NbSe4 [P4/mcc, tetragonal]; PET-MAD-S 1.6 (machine-learned potential); volume per atom 23.0 Å³ per atom
BiSb5Se3Te6 [Cm, monoclinic]; PBE+D3(BJ); volume per atom 29.9 Å³ per atom
Ta10NbV [C2/m, monoclinic]; r²SCAN; volume per atom 17.7 Å³ per atom
thortveitite-type zinc pyrophosphate; MACE-MPA-0+D3(BJ) (machine-learned potential); volume per atom 10.9 Å³ per atom [experiment: Zn2P2O7 (C2/c): volume 10.96 Å³/atom (diffraction)]
WNbO4 [Cmmm, orthorhombic]; GGA-PBEsol; volume per atom 11.3 Å³ per atom
anti-rutile dititanium nitride; r²SCAN; volume per atom 12.3 Å³ per atom [experiment: volume 12.37 Å³/atom (diffraction)]
V2MoO8 [Cm, monoclinic]; rVV10; volume per atom 13.5 Å³ per atom [experiment: V2MoO8 (Cmm2): volume 13.18 Å³/atom (diffraction)]
Hg2Zn3S4Se [R3m, rhombohedral]; PET-MAD-S 1.6 (machine-learned potential); volume per atom 22.7 Å³ per atom
Sn2Ge2HfSi3O16 [Pmm2]; GGA-PBEsol; volume per atom 9.9 Å³ per atom
ZnCdSeTe [Cm, monoclinic]; PET-MAD-S 1.6 (machine-learned potential); volume per atom 28.6 Å³ per atom
RuPt2NiAl4 [Pmmm, orthorhombic]; PET-OMat-S (machine-learned potential); volume per atom 13.7 Å³ per atom
Cs2AgAuO2 [Fmmm, orthorhombic]; SevenNet-l3i5 (machine-learned potential); volume per atom 28.6 Å³ per atom
HfZr2SnS8 [Cm]; PBE+D3(BJ); volume per atom 22.1 Å³ per atom
scandium monosulfide (ScS) [Immm, orthorhombic]; GGA-PBEsol; volume per atom 17.1 Å³ per atom [experiment: ScS (Fm-3m): volume 17.23 Å³/atom (diffraction)]
GaAlN2 [P3m1]; GGA-PBEsol; volume per atom 10.9 Å³ per atom
InGa2AlP4 [Aem2, orthorhombic]; GGA-PBE; volume per atom 22.1 Å³ per atom
L10 CoNi [P4/mmm, tetragonal]; GGA-PBEsol; volume per atom 10.4 Å³ per atom
Mn8Ru4SiGe3 [P-43m]; GGA-PBEsol (remark: doubtful); volume per atom 12.2 Å³ per atom
Cd3STe2 [P31m, trigonal]; BLYP; volume per atom 34.8 Å³ per atom
PbCd2Zn3Se6 [Cm]; GGA-PBE; volume per atom 27.0 Å³ per atom
ScAl3N4 [P-43m]; DFT-LDA; volume per atom 11.1 Å³ per atom
BaSrIn2O5 [Cm, monoclinic]; SevenNet-0 (machine-learned potential); volume per atom 17.0 Å³ per atom
Sn2SSe3 [C2/m]; PET-MAD-S 1.6+D3(BJ) (machine-learned potential); volume per atom 25.4 Å³ per atom
Ca2Ir3O8 [R-3m, rhombohedral]; GGA-PBEsol; volume per atom 12.9 Å³ per atom